Calculated properties

G-phase Hf6Pd16Si7 | LDA | volume per atom 15 Å^3/atom
orthorhombic Mo2NiRu (Pmmn), neutral Ni-site vacancy (V_Ni), Ni-rich | r²SCAN | defect formation enthalpy ΔHf 2.6 eV
SnS (P21/m) | HSE06+D3 | volume per atom 23 Å^3/atom [expt.: SnS (Pnma): volume = 24.54 Å³/atom (diffraction)]
monoclinic Sc18Zr6TaAl15C32 (Cm) | r²SCAN | net spin moment 0.0 Bohr magnetons per atom
rhombohedral Al2O3 (R-3) | HSE | computed Eg 4.2 eV [expt.: Al2O3 (phase not stated): band gap = 8.8 eV (approximate)]
orthorhombic Nb3GaAl8 (Immm) | GGA-PBEsol | minimum plasma frequency over all directions 1.77 eV | largest principal value of the plasma frequency tensor 1.83 eV | intraband plasma frequency for a-axis polarisation 1.82 eV | plasma frequency along the b axis 1.77 eV | plasma frequency along the c axis 1.83 eV | root mean square Fermi velocity 4.02 10⁵ m/s
(01-12)-oriented rhombohedral Ba2Pd3Ag14 surface (R-3m) | r²SCAN | work function φ 3.8 eV
NaSnP (P21/c) | r²SCAN+rVV10 | volume per atom 26 Å^3/atom
triclinic V2W2O11 (P-1) | r²SCAN | r2SCAN high-frequency relative permittivity 5.74
trigonal MgPt5Ag3 (P31m) | r²SCAN | calculated density 15.40 g cm⁻³ | E_compound − E_competing phases 84 meV per atom | cohesive energy 4.52 eV atom⁻¹ | electronic DOS g(EF) 0.51 per eV per atom
hexagonal Ni2ZrSi (P63/mmc) | r²SCAN | calculated density 7.16 g cm⁻³ | E_compound − E_competing phases 44 meV per atom | cohesive energy 5.68 eV atom⁻¹ | electronic DOS g(EF) 0.63 per eV per atom
Ti4Al3Bi (P4/nmm) | r²SCAN+rVV10 | volume per atom 19 Å^3/atom
In12Ga11Ge2P23 (Pm) | r²SCANh | computed energy gap including spin-orbit interaction 0.62 eV | calculated density 4.53 g cm⁻³ | E_compound − E_competing phases 61 meV per atom
(103)-oriented tetragonal Sr2TeF2 surface (I4/mmm) | r²SCAN | surface energy γ 0.5 J/m^2
orthorhombic Hf2Si2AsTe (Pmma) | r²SCAN | bulk elastic modulus 106 GPa
Ca3ZnO (Pm-3m) | GGA-PBEsol | computed Eg 0.0 eV
tetragonal CaLaGaSiN4 (I-4) | HSE | computed Eg 4.1 eV
hexagonal Ba2Sr3Sb3 (P63/mcm) | r²SCAN+rVV10 | volume per atom 39 Å^3/atom
Y3ThN4 (R-3m) | r²SCAN+rVV10 | volume per atom 15 Å^3/atom
orthorhombic TaVB2 (Cmcm) | GGA-PBEsol | modulus of rigidity 231 GPa | E-modulus 551 GPa
Sr3Y8CrF32 (P1) | r²SCAN0 | volume per atom 13 Å^3/atom
cubic Sr2Sb2O7 (Fd-3m) | HSEsol | net spin moment 0.0 Bohr magnetons per atom
BiFeO4 (P2/c) | r²SCAN+U | calculated density 7.70 g cm⁻³
(201)-oriented monoclinic Ca15Mg6Sb4As2S12 surface (C2/m) | r²SCAN+rVV10 | surface energy γ 0.5 J/m^2